1. ZnSnSb2 (I-42d), -1% uniaxial strain along [110]: PET-MAD-S 1.6+D3(BJ) (machine-learned potential) (remark: without LO-TO splitting) top optical phonon 213 cm⁻¹
2. WTiGe2 (P-6m2): PBEsol (remark: without LO-TO splitting) top optical phonon 318 cm⁻¹
3. PbO2 (I41/amd), +3% biaxial strain in the (100) plane: PBEsol (remark: without LO-TO splitting) top optical phonon 624 cm⁻¹ [measured: unstrained PbO2 (P42/mnm): highest zone-centre phonon = 653 cm⁻¹ (Raman)]
4. SrCu2Al3 (P6/mmm): BEEF-vdW volume 18.4 Å³ per atom
5. CdSiP2 (I-42d), -1% biaxial strain in the (001) plane: HSE06 calculated smallest direct gap 2.136 eV [measured: unstrained CdSiP2 (chalcopyrite, I-42d): smallest direct gap = 2.65 eV (293 K, thermoreflectance)]
6. ordered Hf3Mo0.5W0.5Co2 (I4/mmm): AM05 calculated band gap 0.00 eV
7. ruthenium monosilicide (Immm): HSE06 calculated band gap 0.00 eV [measured: RuSi (P213): band gap = 0.31 eV (activated resistivity)]
8. lead zirconium oxide (P21/m), pressure: 4 GPa: r2SCAN calculated smallest direct gap 3.465 eV
9. RuCoNiAl3 (P4mm), +1% biaxial strain parallel to (001): HSE12 calculated band gap 0.00 eV
10. CGe2Si2 (R3m): r2SCAN density of states within about 0.2 eV of the Fermi level 0.113 states/eV per atom
11. GaSeF (P21/m): r2SCAN+D3(BJ) calculated smallest direct gap 3.069 eV
12. Zn2Al2Se5 (P-3m1): r2SCAN (remark: doubtful: it includes the strain energy of another functional's geometry) energy of formation -0.81 eV per atom
13. CaIrNiP2 (I-4m2): LDA energy of formation -0.88 eV per atom
14. K3TeO4Cl (P-43m): MACE-MPA-0 (machine-learned potential) volume 24.0 Å³ per atom
15. ordered Mg0.4Hg0.2Zn0.4O (R3m), pressure: 6 GPa: HSEsol calculated smallest direct gap 1.134 eV
16. Ga3AlN3As (P3m1): r2SCAN lowest optical phonon at the zone centre (negative if imaginary) 67.51 cm⁻¹
17. BN (Fmm2), +1.5% shear strain between [100] and [010]: rVV10 calculated smallest direct gap 4.527 eV [measured: BN (hexagonal layered, P63/mmc): smallest direct gap = 6.36 eV (film, 300 K, photocurrent excitation spectroscopy)]
18. AgCuGa2Te3S (Cm), +3% biaxial strain in the (001) plane, other dimensions held: HISS calculated band gap 0.76 eV
19. ordered GaAlTe2.5Se0.5 (Cm): MACE-MPA-0+D3(BJ) (machine-learned potential) volume 27.4 Å³ per atom
20. Be2Cd3Te5 (I-4m2): HSE06 calculated smallest direct gap 2.188 eV
21. In2GaAlAs3P (Cm), -1% biaxial strain in the (001) plane: PBEsol energy relative to the unstrained cell 1.762 meV/atom, mean in-plane stress, positive in tension -1.156 GPa
22. Ta3VN2 (P3m1): PET-OMat-S (machine-learned potential) elastic constant C44 77.30 GPa, Poisson's ratio (Hill average) 0.345, longitudinal speed of sound in a polycrystal 5.192 km/s, transverse speed of sound in a polycrystal 2.528 km/s, elastic Debye temperature 361.1 K
23. KClF2 (P63/mmc): GAM volume 23.4 Å³ per atom
24. AuIn2 (Fm-3m), -1.6% uniaxial strain along [111]: HISS calculated band gap 0.00 eV [measured: unstrained AuIn2 (Fm-3m): band gap = 0 eV (a metal, no gap)]